Formula; Symmetry; System; Functional; Remark; Result; measured
Ge8K4Rb11SrZn8; Cm, No. 8; -; HSE12s; doubtful; computed maximum bandgap in the neighbourhood of the Fermi energy 0.433 eV; -
CHf3N4Zr2; I4mm, No. 107; (110)-oriented surface, d_slab = 9.1 Å; PET-OMat-S (machine-learned potential); -; E_surf 1.16 J/m²; -
MAX-phase CGaTa2; -; substitutional W impurity at the Ta site, 1 out of 16; mBEEF; -; density of states N(E) averaged over approximately EF ± 0.4 eV 0.359 states/eV per atom; -
GaNiSc2; P4/mmm, No. 123; (110)-oriented surface, d_slab = 4.5 Å; DFT-LDA; doubtful: it includes the strain energy of another functional's geometry; E_surf 1.51 J/m²; -
TlNbOF4; C2; -; DFT (PBEsol); -; average volume per atom 20.4 Å3/atom; -
silver orthothiophosphate; Pmn21, No. 31; substitutional Se impurity at the S site (site 2 of 3), 1 out of 16; DD-r²SCANH; -; "computed maximum bandgap in the neighbourhood of the Fermi energy 2.342 eV; computed energy gap between occupied and unoccupied states 2.342 eV"; undoped Ag3PS4 (Pmn21): band gap 2.43 eV (powder, diffuse reflectance)
BIn4Sb5; Cm, No. 8; -; r2SCAN meta-GGA; -; "cell parameter a 7.722 Å; lattice parameter b 22.32 Å; c-axis lattice parameter 4.421 Å"; -
Ti4TaRu3Cu2; Cm; neutral Cu-on-Ru antisite (site 1 of 3), 30-atom cell; HSE06 hybrid DFT; -; density of states N(E) averaged over approximately EF ± 0.4 eV 0.465 states/eV per atom; -
Hg7STe6; I-4m2, No. 119; neutral Hg monovacancy (site 1 of 4), 28-atom supercell, referenced to the pure elements; r²SCAN+rVV10; doubtful: it includes the strain energy of another functional's geometry; formation energy E_f 1.82 eV; -
Ti2ZrMoSe3S5; Cm; -; vdW-DF-C09; -; "density of states N(E) averaged over approximately EF ± 0.4 eV 0.513 states/eV per atom; spin polarization near the Fermi level 12.18 %; largest atomic spin magnetic moment 0.779 μ_B"; -
Bi3O12SbW2; Cm, No. 8; -; DFT (PBEsol); -; "average bond length from Bi to its 6 closest atoms 2.423 Å; average bond length from Sb to its 6 closest atoms 2.360 Å"; -
Y5PtAu4; P4/mmm; (110) surface, 10.0 Å film; optB88-vdW; -; WF 3.59 eV; -